Formula & Space group & Case & experiment & Functional & Remark & Result \\
\hline
CMoNTa & R3m, #160 & fluorine-on-carbon substitution (F_C), 1/7 substitution & - & DFT-PBEsol & - & energy of substitution -1.58 eV \\
O6PbRuSr2 & C2/m, #12 & - & - & MACE-MPA-0 (machine-learned potential) & - & formation energy -1.86 eV per atom \\
AlGaIn2S6 & R3, #146 & neutral indium vacancy defect (Vac_In) (site 2 of 2), 30-site supercell, all Δμ = 0 relative to the elemental phases & - & DFT-PBE & doubtful: it includes the strain energy of another functional's geometry & formation energy E_f 4.41 eV \\
MoSSe & P-3m1, #164 & neutral selenium-on-molybdenum antisite (Se_Mo), 24-site supercell, all Δμ = 0 relative to the elemental phases & - & PBE+D3(BJ) & - & formation energy E_f 5.56 eV \\
AlCGaO & P3m1, #156 & silicon-on-aluminum substitution (Si_Al), 1/9 substitution & - & DFT (LDA) & - & average DOS within approximately ±0.4 eV of the Fermi level 0.085 states/eV per atom \\
InGaPSb & P3m1 & (11-20) surface, 4.2 Å film & - & DFT-PBE & - & ionization potential 5.24 eV \\
GeS2 & P3221 & (10-10) surface, 11.5 Å film & - & DFT-PBE & - & electron affinity (EA) 4.32 eV \\
zinc-blende GaSb & - & tin-on-gallium substitution (Sn_Ga), 1/16 substitution & - & PET-OMat-S (machine-learned potential) & - & energy of substitution 0.58 eV \\
AlAsGa2Sb2 & P3m1, #156 & tin-on-aluminum substitution (Sn_Al), 1/4 substitution & - & MS2 & doubtful: it includes the strain energy of another functional's geometry & energy of substitution 1.19 eV \\
o-HfO2 & Pca2_1, #29 & neutral hydrogen interstitial (H_i), 24-atom simulation cell, Hf-rich chemical potentials & - & PET-MAD-S 1.6 (machine-learned potential) & - & formation energy E_f 1.33 eV \\
polar orthorhombic O2Zr (100) surface & - & 8.0 Å thick & O2Zr (phase not stated): electron affinity = 2.4 eV & DFT-PBE & - & electron affinity (EA) 3.42 eV \\
Cd3O4Zn (010) surface & C2/m, #12 & 6.6 Å thick & bulk Cd3O4Zn (alloy, Fm-3m): optical gap = 2.8 eV & r2SCAN0+D4 & - & calculated Eg^dir 2.185 eV \\
Cd2Cl6Zn & C2/m, #12 & - & - & HSE06@PBE & - & calculated Eg^dir 5.051 eV \\
GaSeTeTl & P-3m1, #164 & 2D slab, layer count 3 & - & PBE+D3(BJ) & - & cleaving energy 0.36 J/m² \\
rock-salt FRb (001) surface & Fm-3m, #225 & 8.4 Å thick & - & DFT-PBEsol & - & average nearest-neighbour interatomic distance 2.778 Å; z_max − z_min of the slab's atomic positions 5.594 Å; shortest interatomic distance d_min 2.759 Å \\
Sb4S3Te3 & - & I substituting for Te (site 1 of 3) in a sheet, 1 in 6 & - & DFT-PBEsol & - & energy of substitution 0.26 eV \\
CuNaO & I4/mmm, #139 & neutral oxygen vacancy defect (Vac_O), 36-site supercell, all Δμ = 0 relative to the elemental phases & - & DFT-PBE & - & formation energy E_f 3.93 eV \\
N4Nb3Ta & P-6m2, #187 & hafnium-on-niobium substitution (Hf_Nb) (site 2 of 2), 1/12 substitution & - & DFT-PBE & doubtful & average DOS within approximately ±0.4 eV of the Fermi level 0.177 states/eV per atom \\
GeNi2Si & Pmn2_1, #31 & - & - & optB88-vdW & - & average DOS within approximately ±0.2 eV of the Fermi level 0.286 states/eV per atom \\
GaIn3N4 & P3m1, #156 & oxygen-on-nitrogen substitution (O_N) (site 2 of 4), 1/16 substitution & - & DFT (LDA) & doubtful: it includes the strain energy of another functional's geometry & energy of substitution -2.34 eV \\
In5P4Sb & R3m, #160 & - & - & PET-OMat-S+D3(BJ) (machine-learned potential) & doubtful: the cell is unstable against strain in DFT & bulk modulus K 57 GPa \\
MoNbSe8W2 & Pmm2, #25 & chlorine-on-selenium substitution (Cl_Se) (site 1 of 4), 1/16 substitution & - & MACE-MPA-0 (machine-learned potential) & doubtful: it includes the strain energy of another functional's geometry & energy of substitution 0.59 eV \\
TaW (010) surface & Cmmm, #65 & 13.7 Å thick & - & DFT-PBE & - & average DOS within approximately ±0.2 eV of the Fermi level 0.827 states/eV per atom \\
N2TiZr (010) surface & Pmmn, #59 & 4.5 Å thick & - & DFT-PBEsol & - & average DOS within approximately ±0.2 eV of the Fermi level 0.485 states/eV per atom \\
CrMoN2 & P6_3/mmc, #194 & - & - & DFT (LDA) & doubtful & average DOS within approximately ±0.4 eV of the Fermi level 0.641 states/eV per atom \\
BiNbO4 (010) surface & P2/c, #13 & 5.7 Å thick & - & DFT-PBE & - & electron affinity (EA) 4.28 eV \\
Al3AsSb2 (11-20) surface & P3m1, #156 & 8.5 Å thick & - & DFT-PBE & - & ionization potential 4.82 eV \\
Pd & Fm-3m & (110) surface, 9.6 Å film & - & DFT (LDA) & - & average DOS within approximately ±0.2 eV of the Fermi level 2.294 states/eV per atom \\
Ga4TeSeS2 & P3m1 & - & - & optB88-vdW & - & formation energy -0.57 eV per atom \\
Ge2Si2TaW (010) surface & Amm2, #38 & 9.3 Å thick & - & DFT-PBEsol & - & average DOS within approximately ±0.2 eV of the Fermi level 0.575 states/eV per atom \\
BrCl5Cs6 & Cmmm, #65 & selenium-on-chlorine substitution (Se_Cl) (site 2 of 3), 20% Se-doped & - & DFT-PBEsol & - & length of lattice vector a 8.361 Å; lattice parameter b 25.11 Å; cell parameter along the c axis 4.003 Å; average distance from the impurity site to the 8 nearest atoms 3.674 Å; per-atom volume change ΔV/V0 1.927 % \\
rock-salt HfN (001) surface & Fm-3m, #225 & 13.5 Å thick & - & DFT-PBE & - & average DOS within approximately ±0.2 eV of the Fermi level 0.273 states/eV per atom \\